HSE06 run on RbHP2O6 (C2/c) finished: theoretical minimum vertical gap between the valence and conduction bands = 7.24 eV, theoretical Eg^SOC = 7.24 eV
HSE06 run on Rb2LiMoF6 (Fm-3m) finished: theoretical minimum vertical gap between the valence and conduction bands = 4.57 eV
GW (G0W0 from r²SCAN) run on β′-MoO3 finished: theoretical minimum vertical gap between the valence and conduction bands = 3.08 eV, QP renormalization factor Z_VBM = 0.72, Z_CBM = 0.77, theoretical Eg^SOC = 3.07 eV, theoretical SOC-corrected minimum direct gap = 3.07 eV [measured: MoO3 (orthorhombic alpha-MoO3, Pnma): smallest direct gap = 3.2 eV (nanostructure, diffuse reflectance spectroscopy); MoO3 (orthorhombic, Pnma): band gap = 3.03 eV (powder, UV-vis diffuse reflectance)]
r²SCAN run on KTi2H2F11 (P-1) finished: theoretical minimum vertical gap between the valence and conduction bands = 5.18 eV